barium gallate (P21, monoclinic) | DFT (r2SCAN) | average volume per atom 15.8 Å³ per atom
CaN24Nb8Zn15 (P1, triclinic) | r²SCANh | average volume per atom 12.7 Å³ per atom
BaN3W (P21/c, monoclinic) | DFT (r2SCAN) | average volume per atom 16.8 Å³ per atom
Al31Sn (Pm-3m, cubic) | DFT (r2SCAN) | average volume per atom 16.4 Å³ per atom
Pd2Sb3Te (P-3m1, trigonal) | r²SCAN+rVV10 | average volume per atom 23.6 Å³ per atom
Nb2Te6Zr (C2/m, monoclinic) | rev-vdW-DF2 | average volume per atom 27.3 Å³ per atom
Zr2CoGe2 (C2/m) | DFT (r2SCAN) | average volume per atom 16.9 Å³ per atom
Sc3Se (Cmcm, orthorhombic) | DFT (r2SCAN) | average volume per atom 21.3 Å³ per atom
Ce3Rh4 (R-3, rhombohedral) | DFT (r2SCAN) | average volume per atom 19.7 Å³ per atom
Al8Mg3Na (P3m1, trigonal) | DFT (r2SCAN) | average volume per atom 18.8 Å³ per atom
Nb3Se2 (I4/mmm, tetragonal) | optB86b-vdW | average volume per atom 19.5 Å³ per atom
HgPm4Se3 (I4/mmm, tetragonal) | r²SCAN+rVV10 | average volume per atom 26.7 Å³ per atom
BrClSr (F-43m, cubic) | DFT (r2SCAN) | average volume per atom 31.2 Å³ per atom
Al2BaTe4 (Cccm, orthorhombic) | HSE06+D3 | average volume per atom 33.0 Å³ per atom [observed: Al2BaTe4 (P4/nbm): volume = 34.77 Å³/atom (diffraction)]
CaF6Ge (R-3, rhombohedral) | r²SCAN+rVV10 | average volume per atom 13.3 Å³ per atom
In2Mg3Se6 (R3, rhombohedral) | DFT (r2SCAN) | average volume per atom 28.2 Å³ per atom